First-principles data

r2SCAN meta-GGA run on MgRh6SiAs3 (space group P-6m2) finished: average volume per atom = 15 Å3/atom
r2SCAN meta-GGA run on lanthanum cobalt oxide La₄CoO₈ (space group Cmmm, orthorhombic), (021) surface plane finished: E_surf = 0.8 J m⁻²
r2SCAN+rVV10 run on cadmium arsenide Cd₃As₂ (space group Ia-3, cubic) finished: calculated density = 6.34 g/cm³, energy above the convex hull of competing phases = 13 meV/atom, energy of cohesion = 2.16 eV atom⁻¹, D(EF) = 0.00 per eV per atom [experiment: Cd3As2 (I41/acd): density 6.25 g/cm³ (300 K, X-ray)]
DFT-LDA run on barium oxide Ba₃O (space group Cmme, orthorhombic), (021) surface plane finished: E_surf = 0.3 J m⁻²
r2SCAN meta-GGA run on intermetallic Ni₅Rh₄ (space group I4/mmm, tetragonal), (100) surface plane finished: E_surf = 2.4 J m⁻²
r2SCAN+rVV10 run on Cu₂GeTeSe₂ (space group Imm2, orthorhombic) finished: magnetization M = 0.0 μB/atom
r2SCAN+rVV10 run on intermetallic Sc₃Cu₂Ga (space group P-3m1, trigonal), (10-10) surface plane finished: E_surf = 1.7 J m⁻²
r2SCAN meta-GGA run on Hf2Te (space group C2/m) finished: γ (most stable face and termination) = 0.51 J m⁻², work function Φ for the most stable facet and termination = 3.89 eV
r2SCAN+rVV10 run on RbBS₂ (space group R-3c, rhombohedral) finished: average volume per atom = 27 Å3/atom [experiment: volume 26.48 Å³/atom (diffraction)]
r2SCAN meta-GGA run on intermetallic Nb₅Sn (space group P-3m1, trigonal), (01-12) surface plane finished: E_surf = 2.1 J m⁻²
r2SCANh run on CaZn₁₅Si₈O₃₂ (space group P1, triclinic) finished: calculated density = 4.16 g/cm³, energy above the convex hull of competing phases = 29 meV/atom
r2SCAN meta-GGA run on zirconium titanium carbide Zr₂TiC₃ (space group P-3m1, trigonal), dilute Sb solute finished: solution energy of Sb = 3.37 eV, solution enthalpy ΔH_sol of Sb at the solid solubility limit = 4.01 eV, Sb-induced volume change per dopant atom = 20.9 Å³